[r2SCAN+rVV10] In₃ThCl₇ in Cm: average volume per atom = 31.1 Å^3/atom
[r2SCAN+rVV10] Ba3CaSb2 in Immm: N(EF) with SOC = 0.36 per eV per atom
[r2SCAN+rVV10] CsTlCl₄ in P2₁/c: average Bader volume of Cs = 37.9 Å^3, average Bader volume of Tl = 21.9 Å^3, average Bader volume of Cl = 33.8 Å^3
[r2SCAN+U] V6O11 in Cmcm: enthalpy of formation = -2.44 eV/atom; vs experiment: V6O11 (P-1): formation enthalpy = -4099 kJ/mol (powder, 298.15 K, combustion calorimetry)